Computed values

1. ScGeSbTe4 (space group R3m): LDA softest optical mode frequency at q = 0 (negative if unstable) 39.47 cm⁻¹
2. BaSr3O4 (space group Pm-3m), +2% biaxial strain in the (001) plane: LDA+SOC softest optical mode frequency at q = 0 (negative if unstable) -29.82 cm⁻¹
3. Ta2V3Mo (space group R-3m): HSE12s density of states within about 0.2 eV of the Fermi energy 0.270 states/eV per atom
4. CoMo3 (space group Immm), uniaxial strain ∥ [001]: -0.5%: HSE06 volume per atom 14.6 A^3/atom
5. lanthanum niobate (space group P2/c): HSE06 theoretical bandgap energy 4.94 eV [observed: LaNbO4 (C2/c): optical gap 4.35 eV (from a fit that allows for excitons, at an unstated temperature, by diffuse reflectance, on a powder)]
6. CaBi2ZrO6 (space group R-3): HSE06 theoretical bandgap energy 3.72 eV
7. CsHHfF6 (space group P1): HSE06 (remark: without LO-TO splitting) maximum zone-center phonon frequency (no LO-TO splitting) 1538 cm⁻¹
8. Cu2Co (space group P-3m1): PBEsol+SOC density of states within about 0.2 eV of the Fermi energy 1.050 states/eV per atom, maximum atom-resolved spin moment 1.439 μB, largest magnitude of the atomic orbital moment μL 0.101 μB
9. HfTaCu (space group P4/mmm): BEEF-vdW volume per atom 17.7 A^3/atom
10. Cs4Cu2AuAg (space group Pmm2): SCAN+rVV10 theoretical bandgap energy 0.00 eV
11. TaTiW (space group Imma): PET-OMat-S (machine-learned potential) formation enthalpy 0.01 eV/atom
12. MnReIr10 (space group C2/m): revTPSS (remark: doubtful: it includes the strain energy of another functional's geometry) formation enthalpy -0.11 eV/atom
13. zinc germanium phosphide (space group P-4m2): HISS+SOC theoretical lowest direct bandgap 1.453 eV [observed: ZnGeP2 (chalcopyrite, I-42d): smallest direct gap 2.37 eV (300 K, A transition, pseudodirect material)]
14. Zr2As (space group I4/mmm), under uniaxial strain of +2% in the [001] direction, other dimensions fixed: LDA density of states within about 0.2 eV of the Fermi energy 0.626 states/eV per atom
15. Na4GaCl5 (space group C2/m): DD-r²SCANH theoretical bandgap energy 6.14 eV
16. MgZn2SSeTe (space group P1): r2SCAN (remark: doubtful) hole conductivity effective mass (directional harmonic mean) 0.597 m0